Simulation summary

[DFT (r2SCAN)] Hf2RuN3 (space group Immm): density = 12.45 g/cm³, mean distance to the nearest neighbour = 2.211 Å, lattice constant a = 3.196 Å, lattice constant b = 4.500 Å, lattice constant c = 9.274 Å, mean distance from the Ru site to its 6 nearest neighbours = 2.248 Å
[DFT (r2SCAN)] CsInS2 (space group I4/mcm, no. 140): volume = 31 Å³/atom
[hybrid DFT (HSE06)] CdAl4As4S (space group R3m, no. 160), (10-10) in-plane biaxial strain of +0.5%: computed smallest direct gap = 2.335 eV
[vdW-DF2] TiCoCuSn (space group F-43m, no. 216): volume = 16 Å³/atom
[OFR2] rutile SnO2 (space group P42/mnm), +1.5% biaxial strain in the (100) plane: computed band gap = 0.9 eV; vs experiment: SnO2 (P42/mnm): band gap 3.6 eV (n-type)
[PBEsol+DMFT] WC-type NbN (space group P-6m2, no. 187), P = 5 GPa: largest lasting moment of a d shell in the paramagnet = 0.000 μB, largest instantaneous moment of a d shell = 1.567 μB, mass enhancement of the quasiparticles = 1.074
[DFT (PBEsol)] Ni5Al (space group Cmmm, no. 65): density of states within about 0.2 eV of the Fermi level = 1.141 states/eV per atom, spin polarisation near the Fermi level = -42.38 %, largest spin moment on one atom = 0.285 μB
[DFT (r2SCAN)] SiCl4 (space group I-42m, no. 121) (remark: doubtful: it includes the strain energy of another functional's geometry): formation energy = -1.4 eV/atom
[DFT (r2SCAN)] Ga2SSe2 (space group Imm2, no. 44), (001) biaxial strain, ε∥ = +2%, ε⊥ = 0: computed smallest direct gap = 1.773 eV
[DFT (r2SCAN)] MgTiIrIn (space group F-43m, no. 216): formation energy = -0.5 eV/atom
[DFT (PBEsol)] Fe4AlGe3 (space group Im-3m): bulk modulus = 210 GPa
[DFT (PBEsol)] CaRhN (space group P4/mmm, no. 123): formation energy = -0.7 eV/atom
[vdW-DF3-opt2] HgZnSTe (space group I212121, no. 24): volume = 27 Å³/atom
[hybrid DFT (HSE06)] Ti3V3C2N4 (space group P3m1, no. 156): volume = 9 Å³/atom
[HSE06+D3] Pb2ZnI6 (space group P-31m) (remark: without LO-TO splitting): highest zone-center phonon frequency = 125 cm-1
[DFT (PBEsol)] Ir5Ni (space group P4/mmm, no. 123), (110) in-plane biaxial strain of -1%: volume = 13 Å³/atom
[DFT (r2SCAN)] In3GaAlN5 (space group R3m), +3% biaxial strain in the (10-10) plane: energy relative to the unstrained cell = 21.85 meV/atom, mean in-plane stress, positive in tension = 8.320 GPa
[r2SCAN+D3(BJ)] K2ZrTeO6 (space group Fm-3m, no. 225) (remark: without LO-TO splitting): highest zone-center phonon frequency = 850 cm-1
[DFT (r2SCAN)] Ir2CuAl (space group Fm-3m, no. 225): volume = 13 Å³/atom
[EV93] InCdBiBr6 (space group P312): mean electron effective mass = 1.16 m_e
[optB88-vdW] TlPF6 (space group R-3m), +0.8% biaxial strain in the (0001) plane: volume = 15 Å³/atom; vs experiment: unstrained TlPF6 (Pa-3): volume 15.64 Å³/atom (diffraction)
[DFT (r2SCAN)] LaY4LiS8 (space group I-4, no. 82): density = 4.251 g/cm³, mean distance to the nearest neighbour = 2.738 Å, lattice constant a = 8.378 Å, lattice constant c = 8.437 Å, mean distance from La to its 8 nearest neighbours = 2.949 Å, mean distance from Y to its 8 nearest neighbours = 2.899 Å
[hybrid DFT (HSE06)] AgSO4 (space group P-1, no. 2), (010) in-plane biaxial strain of +1.5% (remark: doubtful): computed band gap = 1.2 eV
[OFR2] Mo2P3 (space group P-6m2, no. 187), (0001) biaxial strain, ε∥ = +2.25%, ε⊥ = 0: density of states within about 0.2 eV of the Fermi level = 0.225 states/eV per atom, energy relative to the unstrained cell = 15.77 meV/atom, mean in-plane stress, positive in tension = 7.120 GPa
[hybrid DFT (HSE06)] In4BAs5 (space group R3m, no. 160): formation energy = -0.1 eV/atom
[PET-OMAD-S (machine-learned potential)] VPd2Zn (space group P4/mmm, no. 123): formation energy = -0.4 eV/atom
[r2SCAN+rVV10] ZrWSeTe3 (space group P3m1, no. 156): density of states within about 0.2 eV of the Fermi level = 0.245 states/eV per atom
[DFT-LDA] MgYCo4 (space group F-43m): net magnetic moment = 0.4 μB/atom
[DFT (PBEsol)] SnPb4Se2Te3 (space group R3m, no. 160): computed smallest direct gap = 0.286 eV
[DFT (r2SCAN)] Pd7Ni (space group Fm-3m, no. 225): volume = 15 Å³/atom
[PBEsol+D3(BJ)] Zn2SnSiSb2P2 (space group P1, no. 1): volume = 24 Å³/atom
[PET-OMat-S (machine-learned potential)] Ge3Si2C (space group P3m1, no. 156): lowest optical phonon at the zone centre (negative if imaginary) = 68.45 cm⁻¹